DFT results

Hf2CoPt3Si4 [P-4m2], +4.5% biaxial strain in the (001) plane by DFT (PBE) → lattice constant a 4.080 Å, lattice constant c 9.637 Å, density 11.53 g/cm³, mean distance to the nearest neighbour 2.483 Å, shortest distance from Hf to its first shell of neighbours 3.076 Å, longest distance from Hf to its first shell of neighbours 3.239 Å
VMoS2Se2 [#187], +2.4% biaxial strain parallel to (0001) by PBE+D3(BJ) → lattice constant a 3.284 Å, lattice constant c 12.15 Å, density 5.401 g/cm³, mean distance to the nearest neighbour 2.455 Å, shortest distance from Se to its first shell of neighbours 2.479 Å, longest distance from Se to its first shell of neighbours 2.479 Å
Ca-Cu compound CaCu5 [#191], +1% biaxial strain parallel to (0001) by r2SCAN meta-GGA → lattice constant a 5.120 Å, lattice constant c 3.953 Å, density 6.620 g/cm³, mean distance to the nearest neighbour 2.550 Å, shortest distance from Ca to its first shell of neighbours 2.956 Å, longest distance from Ca to its first shell of neighbours 3.234 Å [measured: unstrained CaCu5 (D2d, P6/mmm): a = 5.092, c = 4.086 Å]
cubic perovskite BaNbO3 [#221] by DFT (PBEsol) → lattice constant a 4.079 Å, density 6.808 g/cm³, mean distance to the nearest neighbour 2.208 Å, shortest distance from Nb to its first shell of neighbours 2.039 Å, longest distance from Nb to its first shell of neighbours 2.039 Å [measured: a = 4.039 Å (diffraction)]
iron cobalt boride FeCoB2 [#11] by DFT (PBE) → lattice constant a 3.960 Å, lattice constant b 3.009 Å, lattice constant c 5.273 Å, density 7.211 g/cm³, mean distance to the nearest neighbour 1.959 Å, β of the conventional cell 90.71 °
WMoN2 [P3m1], -0.75% biaxial strain in the (0001) plane by DFT (PBE) → lattice constant a 5.695 Å, lattice constant c 5.754 Å, density 12.65 g/cm³, mean distance to the nearest neighbour 2.158 Å, shortest distance from N to its first shell of neighbours 2.139 Å, longest distance from N to its first shell of neighbours 2.233 Å
lead zirconium titanium oxide Pb3ZrTi2O9 [#35], at 5 GPa by DFT (PBE) → lattice constant a 5.597 Å, lattice constant c 4.221 Å, density 7.975 g/cm³, mean distance to the nearest neighbour 2.025 Å, longest distance from Zr to its first shell of neighbours 2.086 Å
stannite-type Cu2HgGeS4 by r2SCAN meta-GGA → lattice constant a 5.509 Å, lattice constant c 10.49 Å, density 5.512 g/cm³, mean distance to the nearest neighbour 2.304 Å, shortest distance from Ge to its first shell of neighbours 2.253 Å, longest distance from Ge to its first shell of neighbours 2.253 Å [measured: a = 5.48, c = 10.532 Å (powder X-ray diffraction), density 5.53 g/cm³ (stannite, 300 K, X-ray)]
alpha-La2S3, +1% biaxial strain parallel to (001) by DFT-LDA → lattice constant a 7.500 Å, lattice constant b 4.133 Å, lattice constant c 15.38 Å, density 5.211 g/cm³, mean distance to the nearest neighbour 2.855 Å, shortest distance from La to its first shell of neighbours 2.841 Å [measured: La2S3 (Pnma): a = 7.66, b = 4.22, c = 15.95 Å (diffraction, on the paper's own axes); unstrained La2S3 (α, Pnma): density 4.9 g/cm³ (pycnometry)]
Sn5Si3 [P3m1], +1.5% biaxial strain in the (0001) plane by DFT (PBEsol) → lattice constant a 4.361 Å, lattice constant c 14.16 Å, density 4.824 g/cm³, mean distance to the nearest neighbour 2.599 Å, shortest distance from Sn to its first shell of neighbours 2.611 Å, longest distance from Sn to its first shell of neighbours 2.828 Å
In3Al4P3As4 [#160], at 3 GPa by DFT (PBEsol) → lattice constant a 4.020 Å, lattice constant c 69.14 Å, density 4.351 g/cm³, mean distance to the nearest neighbour 2.447 Å, shortest distance from Al to its first shell of neighbours 2.412 Å, longest distance from Al to its first shell of neighbours 2.449 Å
SnSi2 [P3m1], -3.6% biaxial strain in the (0001) plane by DFT (PBE) → lattice constant a 3.952 Å, lattice constant c 21.13 Å, density 4.065 g/cm³, mean distance to the nearest neighbour 2.454 Å, shortest distance from Si to its first shell of neighbours 2.364 Å, longest distance from Si to its first shell of neighbours 2.625 Å
iron oxide FeO [#225], +2.4% biaxial strain parallel to (111) by DFT (PBEsol) → lattice constant a 4.263 Å, density 6.171 g/cm³, mean distance to the nearest neighbour 2.132 Å, shortest distance from Fe to its first shell of neighbours 2.132 Å, longest distance from Fe to its first shell of neighbours 2.132 Å, strain normal to the (111) plane -3.320 % [measured: unstrained FeO (cubic, Fm-3m): density 5700 kg/m³ (298 K); unstrained FeO (rock-salt, Fm-3m): a = 4.3 Å]
YRe2SiC [#63], +1% biaxial strain parallel to (001) by DFT (PBE) → lattice constant a 3.992 Å, lattice constant b 11.04 Å, lattice constant c 7.203 Å, density 10.50 g/cm³, mean distance to the nearest neighbour 2.216 Å, shortest distance from Si to its first shell of neighbours 2.477 Å
ordered AlP0.25As0.75 [#160], -3% biaxial strain parallel to (0001) by DFT (PBEsol) → lattice constant a 3.858 Å, lattice constant c 39.66 Å, density 3.542 g/cm³, mean distance to the nearest neighbour 2.390 Å, shortest distance from Al to its first shell of neighbours 2.364 Å, longest distance from Al to its first shell of neighbours 2.451 Å
Ti3Se2Te4 [#156], uniaxial [11-20] strain of +4.5% by PBE+D3(BJ) → lattice constant a 3.636 Å, lattice constant c 18.54 Å, density 6.188 g/cm³, mean distance to the nearest neighbour 2.646 Å, shortest distance from Te to its first shell of neighbours 2.725 Å, longest distance from Te to its first shell of neighbours 2.800 Å
InGa2As2Sb [#156] by DFT (PBE) → lattice constant a 4.271 Å, lattice constant c 10.59 Å, density 5.219 g/cm³, mean distance to the nearest neighbour 2.585 Å
lithium copper titanium sulfide Li2Cu2TiS4 [#121] by DFT (PBE) → lattice constant a 5.682 Å, lattice constant c 10.27 Å, density 3.174 g/cm³, mean distance to the nearest neighbour 2.329 Å
nickel palladium silicide Ni3PdSi4 [#6] by DFT (PBEsol) → lattice constant a 5.207 Å, lattice constant b 3.393 Å, lattice constant c 5.671 Å, density 6.543 g/cm³, mean distance to the nearest neighbour 2.298 Å, β of the conventional cell 90.29 °
Co-Cu compound CoCu [#187] by DFT (PBEsol) → lattice constant a 2.457 Å, lattice constant c 4.169 Å, density 9.330 g/cm³, mean distance to the nearest neighbour 2.457 Å
Ti4CN [P2/c] by DFT (PBE) → lattice constant a 5.351 Å, lattice constant b 5.940 Å, lattice constant c 5.348 Å, density 4.604 g/cm³, mean distance to the nearest neighbour 2.077 Å, β of the conventional cell 112.7 °
cubic perovskite KSnI3 [#221], at 1.5 GPa by DFT (PBE) → lattice constant a 6.100 Å, density 3.939 g/cm³, mean distance to the nearest neighbour 3.303 Å, mean distance from the Sn site to its 6 nearest neighbours 3.050 Å
ScInSe3, sheet by DFT (PBE) → lattice constant a 4.041 Å, mean distance to the nearest neighbour 2.609 Å, height between the outermost atoms 6.678 Å
Nb3CN2 [#164] by DFT (PBEsol) → lattice constant a 3.107 Å, lattice constant c 7.660 Å, density 8.263 g/cm³, mean distance to the nearest neighbour 2.190 Å, shortest distance from C to its first shell of neighbours 2.185 Å, longest distance from C to its first shell of neighbours 2.185 Å